Calculated properties

Formula  Symmetry  Functional  Volume [Å³ per atom]  experiment
Ta3W5  Im-3m  DFT (r2SCAN)  16.5  -
ZnO  Pbca  hybrid DFT (HSE06)  12.5  ZnO (P63mc): volume 11.90 Å³/atom (293 K, diffraction)